Computed values

When WS3 (P4/nmm) (at 1.5 GPa) is calculated with LDA, the computed band-gap energy is 0.00 eV.

When SnPtS₄ (P3m1, trigonal) (+1.6% biaxial strain in the (0001) plane) is calculated with GW (G₀W₀@LDA), the computed band-gap energy is 1.12 eV.

When BaSrTi2O6 (P4mm) is calculated with PBE+U, the computed band-gap energy is 2.16 eV. In the lab, Ba0.5Sr0.5TiO3 (alloy, Pm-3m) shows an optical gap of 3.05 eV (film, spin-coated at 5500 rpm on Si, annealed at 850 C, Tauc plot from reflectance).

When LiAg₃ (I4/mmm, tetragonal) (+0.5% biaxial strain in the (001) plane) is calculated with PBE, the computed band-gap energy is 0.00 eV.

When ZnCd₂WN₄ (Pc, monoclinic) is calculated with PBE, the computed band-gap energy is 1.48 eV.

We ran GW (G₀W₀@LDA) on MgO (Fm-3m) (+3% uniaxial strain along [111]) and found that its computed band-gap energy is 7.13 eV. In the lab, unstrained MgO (rock-salt, Fm-3m) shows a band gap of 7.8 eV (approximate).

When zirconium dioxide (I4₁/amd, tetragonal) (on the lattice of TiO2) is calculated with PBEsol, the computed band-gap energy is 3.81 eV. In experiments on ZrO2 (phase not stated), the band gap is 5.8 eV (gate oxide).

When manganese(II) sulfide (Cmc2₁, orthorhombic) is calculated with r²SCAN0, the computed band-gap energy is 4.73 eV.

When MgCdHF₃ (Cmcm, orthorhombic) (at 9 GPa) is calculated with PBEsol, the computed band-gap energy is 4.56 eV.

We ran PBE on SiO2 (I41/amd) (at 1.5 GPa) and found that its computed band-gap energy is 5.91 eV. When SiO2 (phase not stated) at ambient pressure is measured, the band gap is 9.0 eV (indirect).

When lonsdaleite (C) (P63/mmc) (at 6 GPa) is calculated with GFN1-xTB (tight binding), the computed band-gap energy is 5.76 eV. In experiments on C (phase not stated) at ambient pressure, the band gap is 5.48 eV (extrapolated to 0 K).

We ran HSE06 on CdSnCl₄ (C2/m, monoclinic) (on the lattice of PbSnCl4) and found that its computed band-gap energy is 3.87 eV.

When LaH₂F (P6/mmm, hexagonal) is calculated with GW (G₀W₀@PBE) (remark: doubtful: the step to a band edge, which was taken from another method's bands, may not hold here), the computed band-gap energy is 3.61 eV.

When Cd5ZnS6 (R3) (on the lattice of Cd5ZnSe6) is calculated with PBEsol, the computed band-gap energy is 0.86 eV.

We ran LAK on Hf2Ti3N5 (I4/mmm) and found that its computed band-gap energy is 0.00 eV.

When IrNiSi₄ (R3̄m, rhombohedral) (at 2.5 GPa) is calculated with vdW-DF, the computed band-gap energy is 0.00 eV.

When STO (Amm2, orthorhombic) is calculated with HSE06, the computed band-gap energy is 3.50 eV. As measured, SrTiO3 (Pm-3m) has a band gap of 3.2 eV (powder, photoelectrochemical photocurrent spectrum).

When a two-dimensional structure of AlBAs₂ is calculated with HSE06@PBE, the computed band-gap energy is 2.20 eV.

We ran HSE06@PBE on ordered In₀.₅Ga₀.₅N (P3m1, trigonal) (+1% biaxial strain in the (0001) plane) and found that its computed band-gap energy is 1.32 eV. When In0.5Ga0.5N (alloy, wurtzite, P63mc) is measured, the band gap is 1.75 eV (film, 295 K, optical absorption).

We ran LDA on a two-dimensional structure of TaReSe₄ and found that its computed band-gap energy is 1.26 eV.

We ran PBEsol on ZnSiSb₂ (R3m, rhombohedral) and found that its computed band-gap energy is 0.00 eV.

When Ti₂TaVSi₄ (Pmm2, orthorhombic) (+1.5% biaxial strain in the (001) plane) is calculated with PBE, the computed band-gap energy is 0.00 eV.

We ran PBE0@PBE on Na₂CdSe₂ (Ibam, orthorhombic) and found that its computed band-gap energy is 2.80 eV.

When K₂ZrMoS₆ (P4/mmm, tetragonal) (at 6 GPa) is calculated with r2SCAN, the computed band-gap energy is 0.00 eV.